{"formula": "Ti2TaAl3", "sg": "No. 65", "xc": "optB88-vdW", "remark": "doubtful: it includes the strain energy of another functional's geometry", "formation energy [eV per atom]": -0.36}
{"formula": "B3AlNAsP2", "sg": "No. 6", "xc": "SCAN", "remark": "doubtful: it includes the strain energy of another functional's geometry", "energy of mixing from B3AlNP3 and B3AlNAs3 in the Amm2 structure [meV/atom]": 23.34}
{"formula": "BaYb2NiO5", "sg": "No. 71", "case": "(100) slab, film 3.7 angstroms in thickness", "xc": "r²SCAN", "remark": "doubtful: the cell isn't fully relaxed", "work function [eV]": 4.00}
{"formula": "TiSiO4", "sg": "No. 113", "case": "(001) slab, film 11.4 angstroms in thickness", "xc": "r²SCAN", "surface energy [J/m²]": 2.33}
{"formula": "La9Ga4", "sg": "I4/m", "case": "(101) surface, 14.0 Å film", "xc": "HSE", "density of states within about 0.2 eV of the Fermi level [states/eV per atom]": 0.833}
{"formula": "MnAu2Ga", "sg": "No. 225", "case": "(110) slab, film 6.7 angstroms in thickness", "xc": "WC", "density of states within about 0.2 eV of the Fermi level [states/eV per atom]": 0.447, "spin polarisation near the Fermi level [%]": -18.38, "largest spin moment on one atom [μB]": 4.287}
{"formula": "La2Rh3Ge", "sg": "P63/mmc", "case": "(10-10) surface, 9.7 Å film", "xc": "HISS", "work function [eV]": 2.80}
{"formula": "Ti5Ru4Ga", "sg": "P4/mmm", "case": "neutral Ru vacancy (site 1 of 2), 40-atom cell", "xc": "r2SCAN+rVV10", "density of states within about 0.4 eV of the Fermi level [states/eV per atom]": 0.486}
{"formula": "MgYPd2", "sg": "P4/mmm", "xc": "r²SCAN", "formation energy [eV per atom]": -0.80}
{"formula": "TiCu2Al", "sg": "No. 225", "case": "Ta_Ti defect, sublattice concentration 1/8", "xc": "PBEsol+DMFT", "largest lasting moment of a d shell in the paramagnet [μB]": 0.172, "largest instantaneous moment of a d shell [μB]": 1.662}
{"formula": "Ca2Pt3PdZn4", "sg": "P-4m2", "case": "Au substituting for Zn (site 2 of 3), 1 in 16", "xc": "HSE", "density of states within about 0.4 eV of the Fermi level [states/eV per atom]": 0.251}
{"formula": "PdCu3", "sg": "No. 194", "xc": "GGA-PBEsol", "volume [Å³ per atom]": 12.2, "lab value": "PdCu3 (P4/mmm): volume = 12.50 Å³/atom (diffraction)"}
{"formula": "InAlSe3", "sg": "No. 36", "xc": "PET-OMAD-S+D3(BJ) (machine-learned potential)", "formation energy [eV per atom]": -0.61}
{"formula": "YRhPt", "sg": "No. 74", "case": "Y_Pt× defect, pure-element reservoirs, 36-atom supercell", "xc": "MS-B86bl", "remark": "doubtful: it includes the strain energy of another functional's geometry", "formation energy [eV]": 2.19}
{"formula": "Sr6SeTe5", "sg": "No. 12", "case": "Bi_Te defect (site 1 of 3), sublattice concentration 1/15", "xc": "HSE", "remark": "doubtful: it includes the strain energy of another functional's geometry", "substitution energy [eV]": 2.93}
{"formula": "LiBrF4", "sg": "No. 82", "case": "V_F× defect, supercell size: 48 atoms", "xc": "PBEsol+SOC", "net spin moment of the cell [μB]": 0.993, "largest spin moment on one atom [μB]": 0.427, "largest orbital moment on one atom, in size [μB]": 0.020}